First-principles data

* Rb2LiSbF6 (space group Fm-3m): HSE06 mass density 4.226 g/cm3, nearest-neighbor distance averaged over all atoms 2.326 angstrom, a 8.663 angstrom, Sb-site bond length averaged over the 6 nearest neighbours 2.198 angstrom
* Y3InN (space group Pm-3m): r²SCAN mass density 5.903 g/cm3, a 4.810 angstrom
* Nb6Pt7 (space group R-3m, no. 166): r²SCAN mass density 14.75 g/cm3, nearest-neighbor distance averaged over all atoms 2.681 angstrom, a 5.218 angstrom, c-axis length 27.55 angstrom, average distance from the Pt site to the atoms in its nearest-neighbour shell 2.805 angstrom
* V2Pd (space group Cmcm): r²SCAN mass density 8.393 g/cm3, nearest-neighbor distance averaged over all atoms 2.547 angstrom, a 4.282 angstrom, length of lattice vector b 12.61 angstrom, c-axis length 3.054 angstrom
* CaSn2Cu3O6 (space group P4mm): r2SCAN+D3(BJ) mass density 5.333 g/cm3, nearest-neighbor distance averaged over all atoms 2.051 angstrom, a 3.879 angstrom, c-axis length 11.68 angstrom, Cu-site bond length averaged over the 4 nearest neighbours 1.961 angstrom
* Mg2SbN3 (space group C2/c): r²SCAN mass density 4.644 g/cm3, nearest-neighbor distance averaged over all atoms 2.027 angstrom, a 9.679 angstrom, length of lattice vector b 6.285 angstrom, c-axis length 5.727 angstrom, cell angle beta (conventional cell) 119.3 deg
* Y4Hf3Si3O18 (space group Cm, no. 8): r²SCAN mass density 6.227 g/cm3, nearest-neighbor distance averaged over all atoms 1.873 angstrom, a 16.15 angstrom, length of lattice vector b 5.329 angstrom, c-axis length 9.255 angstrom, cell angle beta (conventional cell) 122.3 deg
* HfPt2S2Se4 (space group P-3m1): r2SCAN+D3(BJ) mass density 7.967 g/cm3, nearest-neighbor distance averaged over all atoms 2.518 angstrom, a 3.680 angstrom, c-axis length 16.86 angstrom, Hf-site bond length averaged over the 6 nearest neighbours 2.549 angstrom
* IrRuNi4Al6 (space group I4mm, no. 107): r²SCAN mass density 7.731 g/cm3, nearest-neighbor distance averaged over all atoms 2.489 angstrom, a 4.037 angstrom, c-axis length 18.18 angstrom, Ru-site bond length averaged over the 8 nearest neighbours 2.531 angstrom
* CrFePt2 (space group Pmmn, no. 59): GGA-PBEsol (remark: doubtful) mass density 15.55 g/cm3, nearest-neighbor distance averaged over all atoms 2.617 angstrom
* SrCaNI (space group P63mc, no. 186): HSE06 mass density 4.489 g/cm3, nearest-neighbor distance averaged over all atoms 2.753 angstrom, a 3.899 angstrom, c-axis length 15.09 angstrom, shortest Ca nearest-neighbor distance 2.540 angstrom
* Ca6In2O (space group Fm-3m), -1% biaxial strain in the (110) plane: r²SCAN mass density 3.318 g/cm3, nearest-neighbor distance averaged over all atoms 2.642 angstrom, shortest Ca–neighbor distance in the first coordination shell 2.394 angstrom, maximum first-shell bond length around calcium 2.405 angstrom, lattice strain Δd/d_0 of the (110) planes 0.616 %
* Sc4FeZnAlGa (space group R3m): r²SCAN mass density 4.641 g/cm3, nearest-neighbor distance averaged over all atoms 2.778 angstrom, a 4.656 angstrom, c-axis length 22.74 angstrom, Fe-site bond length averaged over the 8 nearest neighbours 2.810 angstrom
* FeNi4In5 (space group P4/mmm, no. 123): GGA-PBEsol mass density 9.555 g/cm3, nearest-neighbor distance averaged over all atoms 2.687 angstrom, a 3.092 angstrom, c-axis length 15.72 angstrom, Ni-site bond length averaged over the 8 nearest neighbours 2.684 angstrom
* Ti3Ag3Au (space group Cmcm, no. 63), Cmcm order with 44% unlike pairs: GGA-PBEsol mass density 9.607 g/cm3, nearest-neighbor distance averaged over all atoms 2.738 angstrom, a 4.688 angstrom, length of lattice vector b 20.90 angstrom, c-axis length 4.687 angstrom
* Nb3AlN2 (space group P63/mmc, no. 194): r²SCAN mass density 7.036 g/cm3, nearest-neighbor distance averaged over all atoms 2.293 angstrom, a 3.087 angstrom, c-axis length 19.09 angstrom, average distance from the Nb site to the atoms in its nearest-neighbour shell 2.182 angstrom
* UPSe (space group P4/nmm, no. 129): GGA-PBEsol mass density 9.754 g/cm3, nearest-neighbor distance averaged over all atoms 2.792 angstrom, a 3.826 angstrom, c-axis length 8.092 angstrom, Se-site bond length averaged over the 5 nearest neighbours 2.874 angstrom [experimental value: a = 3.951, c = 8.185 Å (X-ray powder diffraction)]
* Pb2CdSnTe4 (space group F222, no. 22): r²SCAN mass density 7.382 g/cm3, nearest-neighbor distance averaged over all atoms 3.101 angstrom
* Hf3Sn5C4S2O2 (space group Pm, no. 6): GGA-PBEsol mass density 8.279 g/cm3, nearest-neighbor distance averaged over all atoms 2.262 angstrom, a 6.192 angstrom, length of lattice vector b 3.421 angstrom, c-axis length 12.43 angstrom, cell angle beta (conventional cell) 104.2 deg
* PuIn3 (space group Pm-3m, no. 221): GGA-PBEsol (remark: not the ground state) mass density 10.23 g/cm3, nearest-neighbor distance averaged over all atoms 3.233 angstrom, a 4.571 angstrom, In-site bond length averaged over the 12 nearest neighbours 3.233 angstrom [experimental value: density = 9.9 g/cm³ (partially ordered AuCu3 type, X-ray), a = 4.61 Å (Cu3Au type)]
* YRh4Si6 (space group I-42m, no. 121): r²SCAN mass density 6.271 g/cm3, nearest-neighbor distance averaged over all atoms 2.387 angstrom, a 6.385 angstrom, c-axis length 8.691 angstrom, Rh-site bond length averaged over the 8 nearest neighbours 2.525 angstrom
* C8H9NTe (space group P-1, no. 2): HSE06+D3 mass density 1.920 g/cm3, nearest-neighbor distance averaged over all atoms 1.161 angstrom, a 6.456 angstrom, length of lattice vector b 8.513 angstrom, c-axis length 8.409 angstrom, average distance from the Te site to the atoms in its nearest-neighbour shell 2.019 angstrom
* CsRbAgBi (space group Ama2, no. 40): HSE06 mass density 5.152 g/cm3, nearest-neighbor distance averaged over all atoms 3.345 angstrom, a 6.883 angstrom, length of lattice vector b 8.678 angstrom, c-axis length 11.55 angstrom, shortest Bi nearest-neighbor distance 2.792 angstrom
* ordered Mg0.5Cd0.5S (space group Pmc21, no. 26): HSE06 mass density 3.468 g/cm3, nearest-neighbor distance averaged over all atoms 2.473 angstrom, a 4.099 angstrom, length of lattice vector b 7.079 angstrom, c-axis length 6.629 angstrom, Cd-site bond length averaged over the 4 nearest neighbours 2.549 angstrom